Simulation summary

* AsP5, neutral phosphorus-on-arsenic antisite (P_As) in a sheet, 30-atom supercell: LAK calculated max. energy gap near EF 1.441 eV, calculated energy separation between the highest filled and lowest empty states 1.441 eV
* AcOPZn [R-3m, rhombohedral], neutral interstitial hydrogen atom (H_i), 32-atom supercell: mTASK calculated max. energy gap near EF 1.384 eV, calculated energy separation between the highest filled and lowest empty states 0.000 eV
* Y3Sc5N8 (yttrium scandium nitride) [P2/m, monoclinic], neutral scandium-on-yttrium antisite (Sc_Y) (site 3 of 3), 32-atom supercell: HSEsol calculated max. energy gap near EF 0.855 eV, calculated energy separation between the highest filled and lowest empty states 0.855 eV
* A-type La2O3, bromine-for-oxygen substitution (Br_O) (4-fold site), on 1 of 27 sublattice sites: DFT-HSE06 calculated max. energy gap near EF 4.408 eV, largest atomic spin magnetic moment 0.049 μB; vs expt.: undoped La2O3 (P-3m1): band gap 6.0 eV
* BaLaAuTe3 (barium lanthanum gold telluride) [Cmcm, orthorhombic], manganese-for-gold substitution (Mn_Au), on 1 of 6 sublattice sites: DFT-HSE06 (remark: doubtful: the moment doesn't fit the electron count, so bands are partly filled on this k-mesh) calculated max. energy gap near EF 1.293 eV, calculated energy separation between the highest filled and lowest empty states 0.000 eV, net spin magnetic moment per cell 5 μB, largest atomic spin magnetic moment 4.517 μB
* MgPb3SnS5 (magnesium lead tin sulfide) [Cm, monoclinic]: DFT-r2SCAN calculated max. energy gap near EF 0.656 eV, calculated energy separation between the highest filled and lowest empty states 0.656 eV
* RaPdO3 [P63mc], neutral Pd vacancy, 30-atom cell: DFT-HSE06 calculated max. energy gap near EF 1.726 eV, calculated energy separation between the highest filled and lowest empty states 0.000 eV, net spin magnetic moment per cell 4 μB, largest atomic spin magnetic moment 0.496 μB
* Al2In2PSb3 [P1, triclinic]: HISS+SOC calculated max. energy gap near EF 1.048 eV, calculated energy separation between the highest filled and lowest empty states 1.048 eV
* chalcopyrite AgInS2, vanadium-for-silver substitution, 25% V doping: r²SCAN+D3(BJ) (remark: doubtful: the moment doesn't fit the electron count, so bands are partly filled on this k-mesh) calculated max. energy gap near EF 0.561 eV, calculated energy separation between the highest filled and lowest empty states 0.000 eV; vs expt.: undoped AgInS2 (chalcopyrite, I-42d): band gap 1.9 eV (298 K, low-temperature form)
* Pb5Se2Sn2Te5 [Cm, monoclinic]: DFT-PBEsol calculated max. energy gap near EF 0.228 eV, calculated energy separation between the highest filled and lowest empty states 0.228 eV
* galena (PbS) [Fm-3m], I substituting for S, 1 in 16: DFT-HSE06 calculated max. energy gap near EF 0.743 eV, calculated energy separation between the highest filled and lowest empty states 0.000 eV; vs expt.: undoped PbS (Fm-3m): band gap 0.41 eV (powder, diffuse reflectance)
* CuO3Si [Pmma, orthorhombic], scandium-for-copper substitution (Sc_Cu), 25% Sc doping: DD-RSH-CAM (remark: not the ground state; doubtful) calculated max. energy gap near EF 3.865 eV; vs expt.: undoped CuO3Si (dehydrated dioptase, R-3): band gap 3.52 eV (powder, 300 K, UV-VIS reflectance)
* Ga2O3 (gallium oxide) [Ia-3, cubic]: LAK calculated max. energy gap near EF 3.478 eV, calculated energy separation between the highest filled and lowest empty states 3.478 eV; vs expt.: Ga2O3 (C2/m): band gap 4.9 eV (direct)
* Y2I3 (yttrium iodide) [C2/m, monoclinic], neutral yttrium vacancy (V_Y) (9-fold site), 30-atom supercell: rVV10 calculated max. energy gap near EF 0.350 eV, calculated energy separation between the highest filled and lowest empty states 0.050 eV
* MnCl4 (manganese chloride) [C2/c, monoclinic], neutral chlorine interstitial (Cl_i), 30-atom supercell: DFT-HSE06 calculated max. energy gap near EF 1.475 eV, calculated energy separation between the highest filled and lowest empty states 1.475 eV, net spin magnetic moment per cell 19 μB, largest atomic spin magnetic moment 3.750 μB
* SnS2 (tin sulfide) [Fd-3m, cubic], gold-for-tin substitution (Au_Sn), 25% Au doping: DFT-HSE06 calculated max. energy gap near EF 0.573 eV, calculated energy separation between the highest filled and lowest empty states 0.000 eV; vs expt.: undoped SnS2 (phase not stated): band gap 2.18 eV (bulk)